Computed values

titanium orthosilicate (F-43m, No. 216) (on the lattice of HfSiO4) was studied in PBE0, where its computed smallest direct gap equals 5.840 eV.
Within DFT (PBEsol), ordered Mg0.25Zn0.75O (Amm2, No. 38) (-3.6% uniaxial strain along [010]) is found to have an a-axis lattice constant of 3.220 Å, a lattice parameter b of 6.219 Å, a unit cell dimension c of 9.351 Å, a D_calc of 5.044 g/cc, an average nearest-neighbor distance ⟨dNN⟩ of 1.963 Å and a distance from oxygen to the closest atom in its first coordination shell of 1.957 Å.
Within MS2, BaSrHf2O6 (Imm2, No. 44) (remark: doubtful) is found to have a hole effective mass (harmonic mean over directions) of 2.101 m_e.
PbSbAsO6 (P-31c, No. 163) (+1.2% biaxial strain in the (0001) plane) was studied in DFT (PBEsol), where its volume per atom equals 13.9 Å³/atom.
ordered Zr0.25Ti0.75N (R-3m, No. 166) was studied in r2SCAN meta-GGA, where its mean density of states in a window of roughly ±0.2 eV centred on EF equals 0.382 states/eV per atom.
Within r2SCAN meta-GGA, Pd3AgCuIn (P-6m2) (at 2.5 GPa) is found to have a mean density of states in a window of roughly ±0.2 eV centred on EF of 0.338 states/eV per atom.
hcp Tc (P63/mmc) was studied in DFT (PBE), where its C33 equals 541.3 GPa, its C44 equals 135.4 GPa, its direction-averaged ωp equals 8.078 eV, its ħω_p,ab equals 7.490 eV, its bare c-axis plasma frequency ωp,c equals 9.141 eV and its ⟨ρλ⟩ (orientational average) equals 4.912 10⁻¹⁶ Ω m².
V2PBr (Amm2, No. 38) (at 5 GPa) was studied in DFT (PBE), where its maximum first-shell P–neighbour separation r_max equals 2.464 Å and its ΔV/V0 equals -13.61 %.
Within DFT (PBEsol), ordered SnS0.5Te0.5 (R-3m, No. 166) is found to have a volume per atom of 27.1 Å³/atom.
Within r2SCAN meta-GGA, hexagonal close-packed iridium is found to have a mean density of states in a window of roughly ±0.2 eV centred on EF of 1.167 states/eV per atom and a ⟨vF⟩ of 5.530 10⁵ m/s.
CuAu-ordered copper indium selenide (-1% biaxial strain in the (001) plane) was studied in WC, where its volume per atom equals 24.0 Å³/atom. When unstrained CuInSe2 (I-42d) is measured, the volume is 24.30 Å³/atom (293 K, diffraction).
Mg5Zn2O7 (C2/m, No. 12) was studied in SevenNet-0 (machine-learned potential), where its volume per atom equals 9.8 Å³/atom.
Within vdW-DF-cx, Mo6C5 (C2/m, No. 12) (+1% uniaxial strain along [100]) is found to have a mean density of states in a window of roughly ±0.4 eV centred on EF of 0.583 states/eV per atom.
WMoS3Se (P3m1, No. 156) was studied in r2SCAN+rVV10, where its computed smallest direct gap equals 1.751 eV.
Zn2SiGeAs4 (Pc, No. 7) was studied in r2SCAN meta-GGA, where its conduction-band effective mass equals 0.28 m_e.
Mo6PbSe4S4 (P-1, No. 2) (+0.5% biaxial strain in the (001) plane) was studied in DFT (PBE), where its maximum first-shell Pb–neighbour separation r_max equals 3.316 Å and its strain along the (001) plane normal equals -0.399 %.
Within DFT (PBE), InGa3Al2N6 (P3m1, No. 156) is found to have an a-axis lattice constant of 3.241 Å, a unit cell dimension c of 15.90 Å, a D_calc of 5.302 g/cc, an average nearest-neighbor distance ⟨dNN⟩ of 1.953 Å, a distance from gallium to the closest atom in its first coordination shell of 1.971 Å and a maximum first-shell Ga–neighbour separation r_max of 1.982 Å.
cubic boron antimonide was studied in DFT (PBE), where its volume per atom equals 18.4 Å³/atom.
Within HSE06@PBE, a freestanding sheet of BiSbIBr5 (remark: doubtful) is found to have a conduction band minimum below the vacuum level of 4.10 eV.
Within RPBE, CsGaSeTe (Fmmm, No. 69) is found to have a hole effective mass (harmonic mean over directions) of 0.568 m_e.
Al2InN3 (P-3m1, No. 164) (-1% biaxial strain in the (0001) plane) was studied in PBEsol+D3, where its hole effective mass (harmonic mean over directions) equals 0.673 m_e.
CdCl2-type manganese dichloride was studied in DFT-LDA (remark: not the ground state), where its conduction-band effective mass equals 1.38 m_e.
Within DFT (PBE), Cs2PtAuO6 (Fm-3m) (at 20 GPa) is found to have a volume per atom of 13.1 Å³/atom.
Within DFT (PBEsol), W3MoO12 (P4/mmm) (+0.5% biaxial strain in the (001) plane) is found to have an a-axis lattice constant of 7.644 Å, a unit cell dimension c of 3.800 Å, a D_calc of 6.278 g/cc, an average nearest-neighbor distance ⟨dNN⟩ of 1.904 Å, a distance from tungsten to the closest atom in its first coordination shell of 1.900 Å and a maximum first-shell W–neighbour separation r_max of 1.916 Å.